DFT results

Compound; Space group; System; Functional; Remark; Result; expt.
CoAuSi2As2; #160; -; AM05; -; DOS within ~0.2 eV of E_F 0.586 states/eV per atom; -
AuGaTe2; P4/nmm; -; DFT-PBE; -; average volume per atom 24.9 A^3/atom; -
TiSi4C5; Imm2; -; DFT-r2SCAN; -; electron effective mass 0.39 m0; -
TlInNP; #160; -; r2SCAN+SOC; -; N(E_F) 0.157 states/eV per atom; -
BaLaNi2O6; #123; -; DFT-r2SCAN; -; average volume per atom 11.4 A^3/atom; -
PbFe2TiO6; #146; (0001) plane strained biaxially by +1%; SevenNet-l3i5 (machine-learned potential); -; "ΔE vs. the undeformed cell 2.133 meV/atom; average in-plane stress (tensile positive) 2.843 GPa"; -
Zn4OSe3; #160; -; LAK; doubtful: it includes the strain energy of another functional's geometry; E_form -0.94 eV/atom; -
BC2N; Pmm2; -1.5% biaxial strain in the (100) plane; DFT-PBE; -; "ΔE vs. the undeformed cell 8.888 meV/atom; average in-plane stress (tensile positive) -15.92 GPa"; -
cubic BaTiO3; Pm-3m; -; DFT (LDA); -; "average high-frequency dielectric constant 6.803; directionally averaged long-wavelength refractive index 2.608; Δn (n_e − n_o) 0.000"; "refractive index = 2.4 (cubic perovskite, single crystal); BaTiO3 (P4mm): electronic permittivity = 5.8 (from n squared), size of the birefringence = 0.064 (single crystal, at 600 nm)"
TaMoS4; #8; (100)-plane biaxial strain: +1.5%, cell clamped out of plane; DFT (LDA); -; "DOS within ~0.2 eV of E_F 0.436 states/eV per atom; ΔE vs. the undeformed cell 6.697 meV/atom; average in-plane stress (tensile positive) 4.093 GPa"; -
wurtzite Si0.5Ge0.5; #186; -; GFN1-xTB (tight binding); -; "modulus of rigidity (Hill average) 38.04 GPa; Young's modulus E in the Hill approximation 97.73 GPa; energy difference ΔE with respect to the P3m1 phase 10.58 meV/atom"; -
Ag2PdO2; Immm; -; optB88-vdW; -; average volume per atom 14.0 A^3/atom; volume = 13.56 Å³/atom (diffraction)